Computed values

cubic ScCu₄In (F-43m) | DFT-r2SCAN | E_form -0.30 eV/atom
cubic CsAlTiO₄ (F-43m) | DFT-r2SCAN | E_form -3.07 eV/atom
cubic Sr₂NiMnO₆ (Fm-3m) | r2SCAN+U | E_form -2.10 eV/atom
monoclinic NaScB₂O₅ (P2₁/c) | DFT-r2SCAN | E_form -2.92 eV/atom
Li2PdBi (F-43m) | r2SCAN+rVV10 | E_form -0.53 eV/atom
trigonal Y₂Zr₄Mo₉Re₃ (P-3m1) | DFT-PBE | E_form -0.13 eV/atom
tetragonal Nd₂Ni₃IrP₄ (P-4m2) | DFT-r2SCAN | E_form -1.01 eV/atom
Nb2CSe2 (P-3m1) | r2SCAN+rVV10 | E_form -0.92 eV/atom
orthorhombic BaSr₃Al₈ (Pmm2) | DFT-r2SCAN | E_form -0.29 eV/atom
monoclinic HfZrO₂(TeO₃)₂ (P2₁) | r2SCAN+D4 | E_form -2.44 eV/atom
trigonal Ba₂Y₄Rh₁₁ (P-3m1) | DFT-PBE | E_form -0.53 eV/atom
rhombohedral SnP₂S₆ (R3) | vdW-DF3-opt2 | E_form -0.30 eV/atom
cubic ScHfOs₂ (Fm-3m) | DFT-r2SCAN | E_form -0.61 eV/atom
cubic Sr₃SnSe₄ (I4₁32) | r2SCAN+rVV10 | E_form -1.87 eV/atom
rhombohedral TiV₂Ru₅Ge₂ (R-3m) | DFT-r2SCAN | E_form -0.53 eV/atom
C15 LaRh₂ (Fd-3m) | DFT-r2SCAN | E_form -0.73 eV/atom
orthorhombic tantalum oxytrifluoride (Immm), ISPIN = 1 | r2SCAN+rVV10 | E_form -3.34 eV/atom
cubic ThAgAu₂ (Fm-3m) | DFT-r2SCAN | E_form -0.55 eV/atom
tetragonal ZrGa₂Al (P4/mmm) | DFT-r2SCAN | E_form -0.48 eV/atom
cubic Laves phase YRh₂ | DFT-PBE | E_form -0.74 eV/atom [experiment: formation enthalpy = -0.6778 eV/atom (powder, direct synthesis calorimetry at 1473 K)]
trigonal Rb₂₆Si₆O₂₅ (P3) | DFT-r2SCAN | E_form -2.06 eV/atom
monoclinic Ra₂PdAu (P2₁/m) | DFT-r2SCAN | E_form -0.60 eV/atom
tetragonal Pb₂InBr₅ (I4/mcm) | r2SCAN+rVV10 | E_form -0.98 eV/atom
trigonal platinum monoboride (P-3m1) | DFT-PBE | E_form -0.18 eV/atom
trigonal Li₄Sc₅Po₆Te₄ (P-3m1) | r2SCAN+rVV10 | E_form -1.18 eV/atom
tetragonal Ta₂Sb (P4/nmm) | r2SCAN+rVV10 | E_form -0.12 eV/atom
La3ScSb2 (P-4m2) | r2SCAN+rVV10 | E_form -0.99 eV/atom
BaNiGe (Pnma) | DFT-r2SCAN | E_form -0.55 eV/atom
ThPd2Ge2 (I4/mmm) | DFT-r2SCAN | E_form -0.84 eV/atom
rhombohedral La₆WO₁₂ (R-3) | DFT-r2SCAN | E_form -3.50 eV/atom [experiment: La6WO12 (phase not stated): formation enthalpy = -6412 kJ/mol, or -3.4977 eV/atom]
tetragonal La₅SbAs₄ (P4/nmm) | r2SCAN+rVV10 | E_form -1.75 eV/atom
TlScSe2 (P-3m1) | r2SCAN+rVV10 | E_form -1.43 eV/atom